Mn4Ta2O9 in P-3c1
functional: r2SCAN meta-GGA
largest atomic moment: 4.14 μB
magnetisation: 0.00 T
lead of parallel spins over the best other order: -66 meV per magnetic atom
expt.: ordered moment = 4.8 μB (trigonal corundum-derived, for Mn, 1 K, powder neutron diffraction)

BaZn2Ge2 in I4/mmm
functional: r2SCAN+rVV10
density: 6.46 g/cm³
energy above competing phases: -43 meV/atom
cohesive energy: 3.21 eV/atom
states at Fermi level: 0.15 per eV per atom

YOs3B2 in P6/mmm
functional: GGA-PBE
bulk modulus: 258 GPa

Ca2YRuO6 in P21
functional: r2SCAN meta-GGA
net moment: 0.00 μB per atom

monoclinic Li6NiN3 in Cm
functional: r2SCAN meta-GGA
net moment: 0.00 μB per atom

hexagonal BaFeGaO4 in P63
functional: r2SCAN+U
energy of formation: -2.30 eV per atom

monoclinic Tl2PbZrSe4 in C2/c
functional: r2SCAN meta-GGA
density: 7.38 g/cm³
energy above competing phases: -9 meV/atom
cohesive energy: 3.83 eV/atom

triclinic TiCCl4F4 in P-1
functional: r2SCAN+rVV10
density: 2.42 g/cm³
energy above competing phases: 51 meV/atom
cohesive energy: 4.07 eV/atom

monoclinic Na2CuMnF6 in P21/c
functional: r2SCAN+U
energy of formation: -2.65 eV per atom

tetragonal AcAl2Ge2 in I4/mmm
functional: r2SCAN meta-GGA
density: 6.42 g/cm³
energy above competing phases: 69 meV/atom
cohesive energy: 4.13 eV/atom
states at Fermi level: 0.34 per eV per atom

triclinic Li4HgO3 in P-1
functional: r2SCAN meta-GGA
net moment: 0.00 μB per atom

LiScSiO4 in I-4
functional: r2SCAN meta-GGA
volume: 12.0 Å³ per atom
expt.: LiScSiO4 (Pnma): volume = 10.70 Å³/atom (diffraction)

monoclinic CsNb2Cl7 in P2/c
functional: r2SCAN+rVV10
energy of formation: -1.80 eV per atom

Hf2ICl5 in Amm2
functional: r2SCAN meta-GGA
energy of formation: -1.81 eV per atom

orthorhombic LaZrAs4 in Pmn21
functional: r2SCAN meta-GGA
net moment: 0.00 μB per atom

orthorhombic Fe7BC2 in Cmc21
functional: GGA-PBE
largest atomic moment: 1.91 μB
magnetisation: 1.53 T
size of the spin polarisation at Fermi level: 38 %
lead of parallel spins over the best other order: 74 meV per magnetic atom

orthorhombic KVMoF6 in Pmmm
functional: r2SCAN+rVV10
largest atomic moment: 2.20 μB
magnetisation: 0.00 T
lead of parallel spins over the best other order: -111 meV per magnetic atom

tetragonal iron(III) arsenate (FeAsO4) in I41md
functional: r2SCAN meta-GGA
density: 5.50 g/cm³
cohesive energy: 4.54 eV/atom
expt.: FeAsO4 (monoclinic, P21/c): density = 4.32 g/cm³ (single crystal, specific gravity)

triclinic Li8O(AsO4)2 in P-1
functional: r2SCAN meta-GGA
net moment: 0.00 μB per atom

sodalite-type aluminum orthophosphate in P-43n
functional: r2SCAN meta-GGA
energy of formation: -2.84 eV per atom
expt.: AlPO4 (berlinite, P3121): formation enthalpy = -1733.4 kJ/mol (298.15 K)

inverse Heusler Fe2CoSi in F-43m, transition: Curie
functional: r2SCAN linear response
mean-field Curie temperature by linear response: 1495 K
Curie-Weiss temperature by linear response: 1261 K
magnon bandwidth by linear response: 993 meV
spin-wave stiffness by linear response: 616 meV Å²

As2O3 in Cc, no spin
functional: r2SCAN+rVV10
density: 4.07 g/cm³
cohesive energy: 4.22 eV/atom
expt.: As2O3 (cubic, Fd-3m): density = 3.87 g/cm³; As2O3 (phase not stated): cohesive energy = 4.16 eV per atom (heats of formation)

tetragonal Ag2CuTaSe4 in P-42m
functional: HSE06 hybrid DFT
calculated band gap: 2.38 eV

monoclinic Tl2CO3·H2O in Cm
functional: r2SCAN meta-GGA
net moment: 0.00 μB per atom